CaGeO₃ in Cmcm, orthorhombic by LMBJ → calculated VBM–CBM gap 4.8 eV
Ti₂HfSiO₈ in Cmm2, orthorhombic by hybrid DFT (HSE06) → cell parameter a 6.391 Å, unit-cell parameter b 6.458 Å, unit cell dimension c 5.923 Å, density 5.845 g cm⁻³, average nearest-neighbor distance 1.867 Å, minimum distance from Ti to its nearest neighbors 1.919 Å
NiAs-type MgTe by evGW0@r2SCAN → calculated VBM–CBM gap 2.0 eV [measured: MgTe (phase not stated): band gap = 3.5 eV (approximate value)]
ZrZnBi in I4/mmm by DFT (r2SCAN) → mean atomic volume 23 Å^3/atom
Ca₂RbO₆At in R-3, rhombohedral by PET-MAD-S 1.6 (machine-learned potential) → lowest Γ-point phonon frequency excluding acoustic modes (imaginary reported as negative) 58.67 1/cm
HfGe in P6₃/mmc, hexagonal by SevenNet-0 (machine-learned potential) (remark: doubtful: it relaxed to a cell whose proportions differ from the given one's by over 8%) → mean atomic volume 20 Å^3/atom
Rh₃V₂ in Immm, orthorhombic, at 16 gigapascals by hybrid DFT (HSE06) → calculated VBM–CBM gap 0.0 eV
YMn2Si2 in I4/mmm, on the lattice of ScMn2Si2 by mBEEF → mean density of states in a window of roughly ±0.2 eV centred on EF 0.513 states/eV per atom, spin polarisation in the vicinity of the Fermi level -33.04 %, maximum local spin moment 2.314 μB [measured: unstrained YMn2Si2 (I4/mmm): ordered moment = 2.4 μB (for Mn, 80 K, neutron powder diffraction)]
MgHfAs2 in C2/m by LDA (VWN) → mean density of states in a window of roughly ±0.4 eV centred on EF 0.209 states/eV per atom
Al₂Ga₅As₄Sb₃ in R3m, rhombohedral by DFT (r2SCAN) → lowest Γ-point phonon frequency excluding acoustic modes (imaginary reported as negative) 31.89 1/cm
GaMn₂Cr in Fm-3m, cubic by DFT (LDA) (remark: doubtful) → total magnetic moment per atom 0.9 Bohr magnetons per atom
BiSrPO₆ in P312, trigonal by DFT-PBEsol (remark: without LO-TO splitting) → highest-frequency Γ mode without LO–TO splitting 698 1/cm
Ti₂HfSi₆ in C222, orthorhombic by DFT (r2SCAN) → mean density of states in a window of roughly ±0.2 eV centred on EF 0.372 states/eV per atom
IrV₅ in Cmmm, orthorhombic by optPBE-vdW → ΔHf -0.4 eV per atom
TlInS in Cmcm by hybrid DFT (HSE06) → calculated VBM–CBM gap 0.0 eV
AlInSe₂ in C2/c, monoclinic by DFT-PBEsol → mean atomic volume 25 Å^3/atom